First-principles data

When HfTaAlC [P-3m1] (ε_[0001] = -1.2%, uniaxial) is calculated with GGA-PBE, the calculated band gap is 0.00 eV.
We ran r²SCAN on NbW2MoSi8 [Cmmm] (-1.5% biaxial strain in the (100) plane) and found that its calculated band gap is 0.00 eV.
We ran GGA-PBE on gamma-TiCu [P4/nmm] (ε_biax = +0.5% in the (100) plane) and found that its calculated band gap is 0.00 eV.
We ran GGA-PBEsol on scheelite-type silver pertechnetate [I41/a] and found that its calculated band gap is 1.38 eV.
When ordered Sn0.5Si0.5O2 [F-43m] is calculated with GGA-PBE (remark: doubtful), the calculated band gap is 2.79 eV.
When InGa2Al3P6 [Cm] (keeping the InGa2Al3As6 lattice) is calculated with r2SCAN+rVV10, the calculated band gap is 1.66 eV.
When B11 TiAu [P4/nmm] is calculated with WC, the calculated band gap is 0.00 eV.
As measured, Al2O3 (C2/m) has a band gap of 7.4 eV (θ). We ran GW (G0W0@PBE) on theta-alumina and found that its calculated band gap is 7.21 eV.
We ran r²SCAN on PbRuO3 [I4/mcm] and found that its calculated band gap is 0.00 eV.
We ran GW (G0W0@PBE) on ordered Hg0.5Zn0.5S [P3m1] and found that its calculated band gap is 0.92 eV.
We ran HSE06@PBE on PbZn5SeTe5 [P3m1] and found that its calculated band gap is 0.93 eV.
When InGaAlN3 [Imm2] is calculated with GW (G0W0@PBE), the calculated band gap is 1.94 eV.
We ran DFT-LDA on WAsI [P-6m2] (pressure: 1 GPa) and found that its calculated band gap is 0.00 eV.
We ran WC on cubic CsPbBr3 [Pm-3m] (-1% biaxial strain in the (111) plane) and found that its calculated band gap is 1.63 eV.
We ran PBE+U on ordered Mg0.5Zn0.5Co2O4 [F-43m] and found that its calculated band gap is 1.93 eV.
We ran GGA-PBEsol on PbSnTi2O6 [P4/mmm] (on the lattice of PbSnHf2O6) and found that its calculated band gap is 1.40 eV.
When W2MoS5Se [Cm] (-2% uniaxial strain along [010]) is calculated with GGA-PBE, the calculated band gap is 0.89 eV.
When HfZr2NbSi4 [Pmm2] is calculated with LAK, the calculated band gap is 0.00 eV.
When a sheet of Nb4Te3SSe4 is calculated with HSE (remark: doubtful: the step to a band edge, which was taken from another method's bands, may not hold here), the calculated band gap is 0.00 eV.
We ran HSE on Hg2Mg4Se3Te3 [P3m1] and found that its calculated band gap is 0.31 eV.
We ran vdW-DF-cx on MnFeCoNi [Pmm2] and found that its calculated band gap is 0.00 eV.
When ordered Cd0.5Zn0.5Se0.5Te0.5 [Pmm2] is calculated with PBE+D3(BJ), the calculated band gap is 0.47 eV.
We ran GGA-PBE on KNaGeF6 [F-43m] (ε_biax = -1% in the (001) plane) and found that its calculated band gap is 5.72 eV.
When LiIn7 [P-6m2] (keeping the LiMg7 lattice) is calculated with DFT-LDA, the calculated band gap is 0.00 eV.
In experiments on PbS0.5Se0.5 (alloy, Fm-3m), the band gap is 0.33 eV (300 K). When Pb2SSe [R-3m] is calculated with HSE, the calculated band gap is 0.95 eV.
We ran PW91 on η-Cu2In and found that its calculated band gap is 0.00 eV.
When lutetium chloride [P63/m] (keeping the LaCl3 lattice) is calculated with WC, the calculated band gap is 4.34 eV.
We ran WC on TiTa [P-6m2] and found that its calculated band gap is 0.00 eV.
When GeTi3O8 [P-4m2] (keeping the HfTi3O8 lattice) is calculated with SCAN, the calculated band gap is 2.41 eV.
When sinoite (disilicon dinitride oxide) is calculated with revPBE+D3(BJ), the calculated band gap is 5.50 eV.
We ran PBE0@PBE on ordered WS1.5Se0.5 [P-3m1] ((0001)-plane biaxial strain: +2.4%, cell clamped out of plane) and found that its calculated band gap is 1.79 eV.
When Sr2Ag5Cd5 [P-6m2] is calculated with AM05, the calculated band gap is 0.00 eV.